Computed values

- mixed-valence perovskite AuCsCl3: optB88-vdW calculated band gap 0.45 eV
- NbCsB2O6 (space group Pmn2_1), at the r2SCAN geometry: G0W0@PBE calculated band gap 5.65 eV
- niobium pentafluoride (NbF5) (space group C2/m): B3LYP (remark: it relaxed far from the starting structure) calculated band gap 7.34 eV
- antifluorite magnesium plumbide, at the r2SCAN geometry: evGW0 calculated band gap 0.45 eV
- CeMoO4Cl (space group Pc): hybrid DFT (HSE06) calculated band gap 2.96 eV
- scheelite calcium tungstate, at the r2SCAN geometry: r2SCAN with its own U and V calculated band gap 5.22 eV
- 1T-zirconium disulfide (space group P-3m1): r2SCAN+D3 calculated band gap 1.17 eV; vs lab value: band gap 1.68 eV (1T octahedral layered)
- HgSb4S8 (space group C2/c): hybrid DFT (HSE06) calculated band gap 2.20 eV; vs lab value: band gap 1.68 eV (powder, diffuse reflectance absorption edge)
- RbYTe2O6 (space group Pnma), at the r2SCAN geometry: PBE0 calculated band gap 5.03 eV
- cubic elpasolite MnKCs2F6: BLYP calculated band gap 0.45 eV
- β-gallium(II) sulfide, using the r2SCAN-rVV10 relaxed structure: B3LYP (remark: it relaxed far from the starting structure) calculated band gap 2.87 eV; vs lab value: band gap 2.5 eV
- RbOs2O6 (space group Fd-3m): r2SCAN, corrected for spin-orbit coupling calculated band gap 0.00 eV; vs lab value: band gap 0 eV (a metal, no gap)
- rock-salt vanadium monoxide (space group Fm-3m), at the r2SCAN+U geometry: r2SCAN0 calculated band gap 4.64 eV
- BiBa6B3S12 (space group P2_1/c): HSEsol calculated band gap 3.35 eV
- ytterbium(II) chloride (YbCl2) (space group Pbca): BEEF-vdW calculated band gap 1.13 eV
- ZnTmCsTe3 (space group Cmcm): HSEsol (remark: 4f levels left out) calculated band gap 2.01 eV
- AlSb (space group F-43m), on the r2SCAN+rVV10 structure: evGW0 calculated band gap 2.03 eV; vs lab value: band gap 1.6 eV (zincblende, 0 K)
- NaAsSe2 (space group Pbca): r2SCANh calculated band gap 1.82 eV; vs lab value: NaAsSe2 (Pc): band gap 1.75 eV (powder, optical absorption edge)
- V4GaS8 (space group F-43m), at the r2SCAN geometry: hybrid DFT (HSE06) calculated band gap 0.26 eV; vs lab value: band gap 0.26 eV (cubic lacunar spinel, single crystal, 300 K, infrared reflectivity)
- HoN (space group Fm-3m), on the r2SCAN structure: CAM-B3LYP (remark: 4f levels left out) calculated band gap 3.61 eV; vs lab value: HoN (Fm-3m): smallest direct gap 1.48 eV (film, optical spectroscopy)
- PbF2 (space group Fm-3m): hybrid DFT (HSE06) calculated band gap 5.74 eV; vs lab value: band gap 5.0 eV (CaF2 type, approximate)
- tetragonal scheelite bismuth vanadate: PBE0 calculated band gap 4.13 eV
- alpha-beryllium bromide: hybrid DFT (HSE06) calculated band gap 6.42 eV
- Cs2HgSe2 (space group Pbam), on the r2SCAN+rVV10 structure: evGW0 calculated band gap 3.99 eV; vs lab value: optical gap 3.0 eV (at an unstated temperature, by diffuse reflectance, on a powder)
- gadolinium aluminate perovskite (space group Pnma): PBE+D3 calculated band gap 3.42 eV; vs lab value: optical gap 7.08 eV (host exciton energy)
- β-cadmium tellurite, at the r2SCAN geometry: HISS calculated band gap 4.43 eV; vs lab value: CdTeO3 (phase not stated): band gap 3.9 eV (direct)
- Ba2V4Te3O18 (space group C2/c): HSE06, corrected for spin-orbit coupling calculated band gap 4.29 eV
- rhombohedral cesium germanium chloride: rev-vdW-DF2 calculated band gap 1.64 eV
- VLaI5O16 (space group P2_1/c): HSEsol calculated band gap 3.42 eV
- CuAg3S2 (space group I4_1/amd): HSE06+D3 calculated band gap 0.77 eV; vs lab value: band gap 1.05 eV (tetragonal, 298 K, direct, approximate value)
- rhombohedral TiF3 (space group R-3c): B3LYP calculated band gap 2.59 eV
- rubidium metaborate (RbBO2) (space group R-3c): revTPSS calculated band gap 4.29 eV